Simulation summary

The (010) surface of Cd5SSe2Te2 (Cm) (6.6 Å film) was studied in r²SCAN, where its theoretical E_g^dir equals 1.884 eV. Within TPSS, fergusonite LaNbO4 (C2/c) is found to have a theoretical E_g^dir of 4.079 eV. In experiments on LaNbO4 (C2/c), the optical gap is 4.35 eV (from a fit that allows for excitons, at an unstated temperature, by diffuse reflectance, on a powder). A (100)-oriented surface of SnCs2Br4I2 (I4/mmm) (11.9 Å thick) was studied in HISS, where its theoretical E_g^dir equals 2.552 eV. In experiments on SnCs2Br4I2 (alloy, Fm-3m), the band gap is 1.63 eV (film, from diffuse reflectance spectra). An atomically thin sheet of ordered Hf0.75Ti0.25SSe (Pm) (1 ML) was studied in HSE06+D3, where its theoretical E_g^dir equals 1.120 eV. A (100)-oriented surface of ZnBeS2 (Pmn2_1) (10.8 Å thick) was studied in HSE12s, where its theoretical E_g^dir equals 4.200 eV. A (11-20)-oriented surface of Cd2Mg2KAs3 (R-3m) (6.6 Å thick) was studied in HSE, where its theoretical E_g^dir equals 1.304 eV. Sr2NH (R-3m) was studied in r2SCAN+rVV10, where its theoretical E_g^dir equals 2.070 eV. Within HSEsol, a (001)-oriented surface of AgNa2Cl3 (Immm) (11.7 Å thick) is found to have a theoretical E_g^dir of 4.020 eV. A (110)-oriented surface of NiK2F6 (Fm-3m) (11.4 Å thick) was studied in HISS, where its theoretical E_g^dir equals 5.330 eV. An atomically thin sheet of CaFAt (P4/nmm) (3 layers thick) was studied in r2SCAN+D4, where its theoretical E_g^dir equals 3.983 eV. A (110)-oriented surface of ordered Ba0.25Ca0.75Se (P4/mmm) (6.1 Å thick) was studied in HSEsol, where its theoretical E_g^dir equals 3.030 eV. A (010)-oriented surface of SnLiBr3 (P2_1/m) (8.6 Å thick) was studied in HISS, where its theoretical E_g^dir equals 4.291 eV. Within HSE06+D3, an atomically thin sheet of beta-CuI (P-3m1) (2 layers thick) is found to have a theoretical E_g^dir of 3.163 eV and a hole conductivity effective mass (directional harmonic mean) of 0.503 m0. In experiments on bulk CuI (F-43m), the band gap is 3.0 eV (approximate). A (010)-oriented surface of ZnMg2O3 (Ama2) (4.0 Å thick) was studied in HISS, where its theoretical E_g^dir equals 4.385 eV. A (11-20)-oriented surface of PbMgSSe (P-6m2) (3.9 Å thick) was studied in HSE06@PBE, where its theoretical E_g^dir equals 2.754 eV. A (100)-oriented surface of trirutile WNbLiO6 (7.0 Å thick) was studied in GGA-PBEsol, where its theoretical E_g^dir equals 2.782 eV.